Calculated properties

## BaAg<sub>2</sub>SnSe<sub>3</sub>Te (P1, no. 1), under biaxial strain of -3% in the (001) plane
MS2 results
calculated minimum direct band gap: 0.395 eV

## Cs2SiH6 (Fm-3m)
TASK results
calculated minimum direct band gap: 5.011 eV

## ZrVCu2Pb4 (P4mm)
GGA-PBEsol results
remark: without LO-TO splitting
ω<sub>max</sub>(Γ): 166 cm-1

## ScInAlN<sub>3</sub> (P3m1, no. 156), uniaxial strain ε = +2.4% along [0001]
r²SCAN results
strain averaged over the two transverse directions: -0.728 %

## tantalum diboride (TaB<sub>2</sub>) (R-3m, no. 166)
TPSS results
average DOS within approximately ±0.2 eV of the Fermi level: 0.106 states/eV per atom

## Hf<sub>2</sub>TiRu (P4/mmm, no. 123), under biaxial strain of +1.5% in the (001) plane
OFR2 results
average DOS within approximately ±0.2 eV of the Fermi level: 1.312 states/eV per atom
average band velocity magnitude at E<sub>F</sub>: 2.884 10⁵ m/s
average in-plane stress (σ<sub>xx</sub> + σ<sub>yy</sub>)/2 (tensile > 0): 3.588 GPa

## ordered Cd<sub>0.75</sub>Hg<sub>0.25</sub>Te (Pm-3m, no. 221)
SevenNet-0 (machine-learned potential) results
atomic volume: 29.2 Å^3/atom

## KInF<sub>3</sub> (R3, no. 146)
r2SCAN+D3(BJ) results
CBM effective mass: 0.74 m0

## C<sub>14</sub>H<sub>14</sub>Cl<sub>2</sub>HgN<sub>2</sub>O (P-1, no. 2)
r2SCAN+D4 results
remark: doubtful
hole eff. mass (directional harmonic avg.): 2.842 m0

## YInTi<sub>2</sub>O<sub>7</sub> (Imma, no. 74)
r2SCAN+rVV10 results
atomic volume: 11.4 Å^3/atom

## alpha-perfluoromethane (C2/c, no. 15), at p = 6 GPa
rVV10 results
atomic volume: 9.8 Å^3/atom
measured: CF4 (C2/c) at ambient pressure: volume = 13.28 Å³/atom (diffraction)

## IrCu<sub>4</sub>Ag<sub>4</sub> (I4/mmm, no. 139)
r²SCAN results
density ρ: 11.27 g/cm^3
nearest-neighbor distance averaged over all atoms: 2.600 Å
cell length a: 7.987 Å
cell length c: 4.053 Å
mean Ir-site bond distance (CN = 12): 2.771 Å

## Ta<sub>2</sub>MoO<sub>8</sub> (Cmm2, no. 35), under biaxial strain of +0.8% in the (100) plane
r²SCAN results
hole eff. mass (directional harmonic avg.): 2.434 m0
strain energy: 1.910 meV atom⁻¹
average in-plane stress (σ<sub>xx</sub> + σ<sub>yy</sub>)/2 (tensile > 0): 2.983 GPa

## Pb5S2SeTe2 (I4mm), +2.4% biaxial strain in the (110) plane, other dimensions held
LAK results
strain energy: 9.223 meV atom⁻¹
average in-plane stress (σ<sub>xx</sub> + σ<sub>yy</sub>)/2 (tensile > 0): 1.720 GPa

## Ca2LaInS4 (Imma), Imma order with 62% unlike pairs
r²SCAN results
energy difference ΔE with respect to the P2/m ordered configuration: 8.440 meV atom⁻¹

## Li14Mn2O9 (P-3)
SCAN+rVV10 results
calculated band-gap energy: 2.56 eV

## IrAgZnGa (F-43m, no. 216), using the IrRhZnGa cell parameters
GGA-PBEsol results
bulk modulus K: 253 GPa

## monoclinic zirconium(IV) oxide, uniaxial strain ε = -4.5% along [001]
rigid-ion Morse (force field) results
atomic volume: 11.4 Å^3/atom
measured: unstrained ZrO2 (P21/c): volume = 11.73 Å³/atom (298 K, diffraction)

## Sn<sub>3</sub>SeTe<sub>2</sub> (P-3m1, no. 164), uniaxial strain ε = +1% along [0001]
r²SCAN results
strain energy: 0.478 meV atom⁻¹
uniaxial tensile stress (negative in compression): 0.506 GPa

## Sc<sub>4</sub>PdPt<sub>3</sub> (R-3m, no. 166)
SG4 results
calculated band-gap energy: 0.00 eV

## ZrSnPtSe6 (P3m1)
rVV10 results
atomic volume: 25.0 Å^3/atom

## TiTa<sub>2</sub>Ge<sub>2</sub> (P4/mbm, no. 127), strained +6.75% in shear between [001] and [100]
r²SCAN results
nearest-neighbor distance averaged over all atoms: 2.561 Å
distance from titanium to the closest atom in its first coordination shell: 2.627 Å
maximum distance from Ti to its first-shell neighbors: 2.637 Å

## layered LiCrO2 (R-3m), -1.6% uniaxial strain along [0001]
MACE-MPA-0 (machine-learned potential) results
remark: not the ground state
strain energy: 1.222 meV atom⁻¹
uniaxial tensile stress (negative in compression): -2.565 GPa

## ordered Ta<sub>1.5</sub>Nb<sub>1.5</sub>Pt (Pmm2, no. 25)
TM results
atomic volume: 17.1 Å^3/atom